Simulation summary

## TaW3S4Se4 (P3m1)
rev-vdW-DF2 results
remark: doubtful
density of states within about 0.4 eV of the Fermi energy: 0.196 states/eV per atom

## corundum-type chromic oxide, under biaxial strain of +2% in the (10-10) plane
WC results
total magnetic moment per atom: 0.00 Bohr magnetons per atom

## lanthanum aluminum germanide (I41md), ε_[110] = +0.75%, uniaxial
GGA-PBEsol results
computed bandgap: 0.00 eV
experiment: unstrained LaAlGe (I41md): band gap = 0 eV (a metal, no gap)

## iron tetraboride (Pnnm)
GGA-PBEsol results
mean atomic volume: 7.0 A^3/atom
experiment: volume = 7.28 Å³/atom (diffraction)

## Ga6PN5 (P31m)
GGA-PBE results
hole conductivity effective mass (directional harmonic mean): 0.405 m_e

## AuSbPI (Pmc21)
r2SCAN+D3(BJ) results
density of states within about 0.2 eV of the Fermi energy: 0.476 states/eV per atom

## HfTiFe2H2 (Amm2), +1.6% biaxial strain in the (001) plane, other dimensions held
GGA-PBE results
remark: doubtful
largest single-site spin moment (m_max): 0.333 μ_B

## SnSi5C6 (P3m1), under biaxial strain of +2.4% in the (0001) plane
GW (G₀W₀@PBEsol) results
computed min. direct gap: 3.432 eV

## MgZn2S2Se (P3m1)
HSEsol results
computed min. direct gap: 2.844 eV

## manganese dichloride (P-3m1), fixed TiCl2 cell
HSEsol results
largest single-site spin moment (m_max): 4.417 μ_B

## AlGe2TaO6 (Fm-3m), at 4 GPa
PBE0@PBE results
computed min. direct gap: 3.796 eV

## AuSbCl2I2 (P3m1), P = 3 GPa
PBE+D3(BJ) results
density of states within about 0.2 eV of the Fermi energy: 0.481 states/eV per atom

## BaFe2TiO6 (R3), +2% uniaxial strain along [0001], other dimensions held
r²SCAN results
remark: doubtful
electron effective mass m*: 4.64 m_e

## HfZrO4 (P-4m2)
SCAN results
mean atomic volume: 11.1 A^3/atom

## Ga2AlSb3 (I-4m2), under biaxial strain of -3% in the (001) plane
GGA-PBEsol results
computed min. direct gap: 0.479 eV

## AlNbO4 (P-4m2)
r²SCAN results
mean atomic volume: 9.8 A^3/atom